| Crystal | Space group | System | Functional | Remark | Result | lab value |
|---|---|---|---|---|---|---|
| GaSH | P1 | - | rVV10 | - | average volume per atom 19 Å3/atom | - |
| Ga₂Ge₂O₇ | Fd3̄m | - | PBEsol | doubtful | one-third of the trace of the high-frequency dielectric tensor 4.990; polarization-averaged long-wavelength refractive index 2.234 | - |
| Ga₃MoSc₂ | R3̄m | - | r2SCAN-L | - | D(E) averaged from about 0.4 eV below to about 0.4 eV above EF 0.669 states/eV per atom | - |
| In₃AsSb₂ | I4̄m2 | - | PBEsol | without LO-TO splitting | ω_max(Γ) 194 cm-1 | - |
| Ca2PdH4 | I4/mmm | - | RPA@r2SCAN | - | formation enthalpy -0.6 eV per atom | - |
| Hf₂Ba₃S₇ | I4/mmm | - | vdW-DF-cx | doubtful: it includes the strain energy of another functional's geometry | formation enthalpy -2.1 eV per atom | - |
| NaMgAsO4 | I-4 | at 20 GPa | PBEsol | without LO-TO splitting | ω_max(Γ) 867 cm-1 | - |
| HfSe₂ (hafnium diselenide) | Pca2₁ | - | HSE06 | - | average volume per atom 23 Å3/atom | - |
| Al₅Ga₂P₄Sb₃ | R3m | +1.5% biaxial strain in the (11-20) plane | SevenNet-l3i5 (machine-learned potential) | without LO-TO splitting | ω_max(Γ) 393 cm-1 | - |
| Sb4O7 | P-1 | on the lattice of Bi4O7 | PBEsol | without LO-TO splitting | ω_max(Γ) 693 cm-1 | - |
| C54 titanium disilicide | - | +1.2% uniaxial strain along [001] | r2SCAN+rVV10 | doubtful | energy relative to the unstrained structure 2.361 meV/atom | - |
| Bi₃Ba₂ | C2/m | - | optB88-vdW | - | average volume per atom 41 Å3/atom | Bi3Ba2 (Immm): volume = 38.43 Å³/atom (293 K, diffraction) |
| SrAl2H2 | P-3m1 | - | LDA | - | D(E) averaged from about 0.2 eV below to about 0.2 eV above EF 0.056 states/eV per atom | - |
| SrAl2O4 | Fd-3m | - | PBEsol | - | static εr 11 | - |
| Se₂O | C2 | - | r2SCAN+D3(BJ) | doubtful: it relaxed to a cell whose proportions differ from the given one's by over 8% | min. optical phonon freq. at Γ (imag. as negative) 126.4 cm-1 | - |
| Al₃GaN₄ | R3m | - | HSE06 | - | computed energy band gap 4.2 eV | Al3GaN4 (alloy, P63mc): band gap = 5.2 eV (film, doped, 295 K, photoluminescence) |